Computed values

formula	symmetry	system	functional	remark	result	experiment
U₂CaSrO₈	P2₁/m	-	r²SCAN	-	E_f -3.46 eV/atom	-
indium disilicate (In₂Si₂O₇)	P2₁/c	-	r²SCAN	-	E_f -2.51 eV/atom	-
BaMn2Bi2	I4/mmm	-	r²SCAN+rVV10	-	net magnetization 0.00 μ_B/atom	-
Hf9N8Te8	R-3m	-	r²SCAN	-	D_calc 9.16 g cm⁻³; formation energy with respect to competing phases 63 meV per atom; E_coh per atom 5.92 eV/atom; total density of states (TDOS) at EF 0.19 per eV per atom	-
T′-praseodymium cuprate	I4/mmm	-	r²SCAN+U+rVV10	-	E_f -2.86 eV/atom	-
V₆Ba₁₀O₂₅	P-6	-	r²SCAN	-	cell volume per atom 18.3 Å3/atom	-
IrInCs₂Te₂Se₂	R-3m	-	r²SCAN	-	net magnetization 0.00 μ_B/atom	-
SnAl₂MgN₄ (111)	P-42₁c	-	r²SCAN	may be polar	γ_surf 2.51 J m-2	-
Cd₂HgMgSe₄	I-42m	-	r²SCAN+rVV10	-	net magnetization 0.00 μ_B/atom	-
TiSiP	P4/nmm	-	r²SCAN	-	D_calc 4.02 g cm⁻³; E_coh per atom 4.95 eV/atom; total density of states (TDOS) at EF 0.33 per eV per atom	-
thallium iridate (Tl₂Ir₂O₇)	P3₁21	(0001)-oriented surface	r²SCAN	-	γ_surf 1.09 J m-2	-
Ge₄Se₃S	Pmn2₁	-	r²SCAN	-	net magnetization 0.00 μ_B/atom	-
Na₁₅AgC₈N₁₆	Cm	-	r²SCAN	-	rigidity modulus 22 GPa; E-modulus 57 GPa	-
RuSn₂Sr₄O₁₀	P2₁/c	-	r²SCAN	-	computed energy gap 0.00 eV	-
SnLaGe (010)	Cmcm	-	r²SCAN	-	γ_surf 0.92 J m-2	-
TiTaAuN	P-3m1	-	r²SCAN	-	computed energy gap 0.00 eV	-
silver gallium selenide (AgGaSe₂)	P-4m2	-	HSE	-	computed lowest direct bandgap 0.95 eV	AgGaSe2 (I-42d): band gap 1.83 eV (direct)
La₃GeTe₂	I4/mmm	-	r²SCAN+rVV10	-	net magnetization 0.00 μ_B/atom	-
Cu₄MnO₂	R-3	-	r²SCAN	-	cell volume per atom 10.8 Å3/atom	-
Ni₉Ba₂B₆	R-3c	-	r²SCAN	-	cell volume per atom 12.1 Å3/atom	volume 12.41 Å³/atom (diffraction)
ScAuO₂	R-3m	-	HSE	-	hole Fermi surface complexity factor (HSE06) 10.6; minimum effective mass of holes over all directions at the HSE06 level 0.34 mₑ; HSE06 hole effective mass along the heaviest direction 1.85 mₑ; smallest HSE06 direct gap between the top two valence bands near the band edge 1.58 eV; assured hole Fermi surface complexity factor (HSE06) 10.6; assured hole density-of-states effective mass (HSE06) 2.23 mₑ	-
In₂KAsSe₂	R3m	-	r²SCAN+rVV10	-	D_calc 4.49 g cm⁻³; formation energy with respect to competing phases 220 meV per atom; E_coh per atom 3.09 eV/atom; total density of states (TDOS) at EF 0.35 per eV per atom	-
Ru₂CaGe₂	Fddd	-	r²SCAN	-	rigidity modulus 39 GPa; E-modulus 104 GPa	-
Ti3V2Re4Pd	P4/mmm	-	r²SCAN	-	E_f -0.47 eV/atom	-